According to PET-OMat-S (machine-learned potential), MgHfN$_2$ (space group I4$_1$/amd) (under uniaxial strain of +3.6% in the [100] direction) has a strain-induced change in total energy of 14.10 meV/atom and a uniaxial tensile stress (negative in compression) of 10.55 GPa.

At the r2SCAN level, ScTaN$_2$ (space group R3m) shows a ΔE$_f$ of -1.78 eV/atom.

At the PET-OMAD-S (machine-learned potential) level, θ-Al$_2$O$_3$ (under uniaxial strain of +2.4% in the [100] direction) shows a cell volume per atom of 9.5 Å^3/atom. Experiment gives unstrained Al2O3 (C2/m) a volume of 9.37 Å³/atom (diffraction).

According to r2SCAN, pyrochlore Ca$_2$Ta$_2$O$_7$ (at a pressure of 5 GPa) has a theoretical electronic band gap of 2.78 eV.

At the DD-PBE0 level, Li$_3$AgCl$_4$ (space group R3m) (biaxially strained by +1% in the (0001) plane) shows a theoretical lowest direct bandgap of 6.066 eV.

At the PBEsol level, Lu$_2$BiAsO$_8$ (space group C2) (biaxially strained by -2.4% in the (001) plane) (remark: without LO-TO splitting) shows a top zone-centre optical mode of 790 1/cm.

According to MS-PBEl, FePt (space group P4/nmm) (remark: doubtful: it relaxed to a cell whose proportions differ from the given one's by over 8%) has a magnetic moment of 1.68 Bohr magnetons per atom. Experiment gives FePt (P4/mmm) a saturation moment per atom of 1.7 μB (magnetization).

At the HSE06 level, Sc$_2$InAl$_2$N$_5$ (space group R3m) shows a theoretical lowest direct bandgap of 2.883 eV, a m$_h$* (harmonic average over directions) of 0.636 mₑ, a G$_{VRH}$ of 149.7 GPa, a Young's modulus E in the Hill approximation of 369.1 GPa, a C$_{11}$ of 450.5 GPa and a C$_{12}$ of 142.0 GPa.

At the HSE06 level, Sc$_2$CoIn (space group P4/mmm) (biaxially strained by -1.5% in the (100) plane) (remark: without LO-TO splitting) shows a top zone-centre optical mode of 267 1/cm.

At the HSE12s level, Ni2Ag3 (space group R-3m) (remark: doubtful: the run may have ended in a false, metastable or unconverged electronic or spin state) shows a theoretical electronic band gap of 0.00 eV.

At the rev-vdW-DF2 level, orthorhombic NiGe (space group Pnma) shows a theoretical electronic band gap of 0.00 eV.

According to vdW-DF2, ordered NiGa$_{0.5}$Al$_{0.5}$ (space group P6$_3$/mmc) has a cell volume per atom of 14.0 Å^3/atom.

According to HSE06, stannite Cu$_2$ZnSiTe$_4$ has a theoretical electronic band gap of 1.11 eV. Experiment gives it a band gap of 1.47 eV (tetragonal).

According to r2SCAN, Ta$_3$In (space group P4/mmm) has an electrical resistivity at 300 K of 27.7 μΩ cm.

At the HSE06 level, NaLaVO$_4$ (space group P4/nmm) (under uniaxial strain of -2.25% in the [001] direction) (remark: not the ground state) shows a magnetic moment of 0.14 Bohr magnetons per atom.

According to r²SCANh, CsLaSSe (space group R3m) has a theoretical lowest direct bandgap of 3.442 eV.

At the HSEsol level, MgYNi4 (space group F-43m) (remark: without LO-TO splitting) shows a top zone-centre optical mode of 317 1/cm.

At the HSE06 level, PdTe$_2$ (space group P-3m1) ([0001] axis strained by -2.25%, remaining dimensions unchanged) shows a theoretical electronic band gap of 0.00 eV. Experimentally, unstrained PdTe2 (P-3m1) has a band gap of 0 eV (a metal, no gap).

According to WC, BaInCu$_2$ (space group R3m) has a cell volume per atom of 24.1 Å^3/atom.

According to HISS, BAl$_3$Sb$_4$ (space group R3m) (remark: doubtful) has a theoretical electronic band gap of 0.48 eV.

At the PBEsol level, W$_2$MoSi (space group Ama2) (remark: doubtful) shows an average DOS within approximately ±0.2 eV of the Fermi level of 0.445 states/eV per atom.

According to PBEsol, hR24-WB$_3$ has a bulk modulus B of 301 GPa.

At the r2SCAN level, Al$_4$NAs$_2$P (space group P3m1) shows a ρ$_{calc}$ of 3.325 g/cc, a mean nearest-neighbour distance of 2.217 Å, a unit-cell edge length a of 3.766 Å, a lattice parameter c of 12.31 Å and an average first-shell bond length around the Al site of 2.298 Å.

At the HSE06 level, Pb$_3$Sn$_2$S$_5$ (space group Immm) shows a theoretical lowest direct bandgap of 0.320 eV.